DFT results

When Ra3AsI3 (R3c, #161) is calculated with r²SCAN+rVV10, the cell volume per atom is 42.9 Å3/atom.

We ran r²SCAN+U on lanthanum cobaltite (P-1, #2) and found that its cell volume per atom is 11.4 Å3/atom. Experiment gives LaCoO3 (Pm-3m) a volume of 11.15 Å³/atom (diffraction).

When Ni2TiMgSb2 (I-42d, #122) is calculated with DFT (PBE), the net spin moment is 0.00 μB per atom.

When MnCaSb2 (Pnma, #62) is calculated with DFT (r2SCAN), the formation energy per atom is -0.69 eV/atom.

When Pd2Y5Sb (I4/mcm, #140) is calculated with DFT (r2SCAN), the net spin moment is 0.00 μB per atom.

We ran DFT (PBE) on Ir4LaB4 (P4_2/n, #86) and found that its cell volume per atom is 13.2 Å3/atom. When it is measured, the volume is 12.99 Å³/atom (diffraction).

We ran DFT (r2SCAN) on cesium hexachlorotechnetate (Fm-3m, #225) and found that its cell volume per atom is 30.9 Å3/atom.

When Tl2Hf(BO3)2 (R-3m) is calculated with DFT (r2SCAN), the theoretical energy gap is 3.83 eV.

When Cr2V3B12 (P6/mmm, #191) is calculated with DFT (r2SCAN), the shear modulus of elasticity is 230 GPa and the E is 526 GPa.

We ran r²SCAN+D4 on PNHBr5 (Cm, #8) and found that its ρ is 2.99 g/cc.

When MgPbO3 (R3c, #161) is calculated with hybrid DFT (HSE06), the formation energy per atom is -1.58 eV/atom.

We ran DFT (r2SCAN) on LaPt2Al3 (C2/m) and found that its ρ is 8.92 g/cc, its formation energy ΔEcp relative to the most competing phases is 20 meV/atom, its cohesion energy is 5.45 eV/atom and its D(EF) is 0.45 per eV per atom.

We ran DFT (PBE) on CsKPb2F6 (Fm-3m) and found that its net spin moment is 0.00 μB per atom.

When bismuth chloride (P-1, #2) is calculated with hybrid DFT (HSE06), the theoretical Eg (direct) is 4.34 eV.

When TaLa2NaO6 (R3, #146) is calculated with r²SCANh, the theoretical energy gap is 5.65 eV.

We ran DFT (PBE) on niobium tetrachloride (C2/m, #12) and found that its cell volume per atom is 31.6 Å3/atom.

We ran DFT (r2SCAN) on Au5Ho3Sb4 (P-43m, #215) and found that its formation energy per atom is -0.61 eV/atom.

When InSbS3 (Pnma, #62) is calculated with rev-vdW-DF2, the formation energy per atom is -0.47 eV/atom.

We ran r²SCAN+rVV10 on BAsO3 (R3, #146) and found that its cell volume per atom is 13.3 Å3/atom.

When MnCa2TeO6 (R-3, #148) is calculated with r²SCAN+U, the net spin moment is 0.00 μB per atom.

When LuRbO2 (R-3m, #166) is calculated with hybrid DFT (HSE06), the formation energy per atom is -2.74 eV/atom.

When ULiO3 (Cmcm, #63) is calculated with DFT (r2SCAN), the theoretical Eg (direct) is 0.72 eV.

We ran DFT (r2SCAN) on Ge2SeS3 (P2221) and found that its cell volume per atom is 25.3 Å3/atom.

We ran DFT (r2SCAN) on Mo3B2 (P4/mbm, #127) and found that its cell volume per atom is 11.4 Å3/atom.

We ran DFT (r2SCAN) on Ni3Cr3SiP2 (P-62m, #189) and found that its cell volume per atom is 12.0 Å3/atom.

We ran hybrid DFT (HSE06) on GaBe2LiSe4 (I-4, #82) and found that its theoretical Eg (direct) is 3.08 eV, its ρ is 4.33 g/cc and its formation energy ΔEcp relative to the most competing phases is 33 meV/atom.

We ran DFT (r2SCAN) on InCu4Y (F-43m, #216) and found that its formation energy per atom is -0.30 eV/atom.

When TaEuO2N (P4/mmm, #123) is calculated with DFT (r2SCAN), the net spin moment is 0.00 μB per atom.

We ran DFT (PBE) on wolframite-type scandium tantalate and found that its formation energy per atom is -3.19 eV/atom.

We ran r²SCAN+U on K2Co3V2O10H2 (C2/m, #12) and found that its spin polarisation of the current along its most favourable direction is 0.0 %, its max. AM spin splitting is 0.00 eV and its average altermagnetic spin splitting is 0.000 eV.

When SrCsPS4 (P2_1, #4) is calculated with DFT (PBE), the formation energy per atom is -1.21 eV/atom.

We ran DFT (r2SCAN) on FeK2IO6 (R-3m, #166) and found that its cell volume per atom is 12.8 Å3/atom.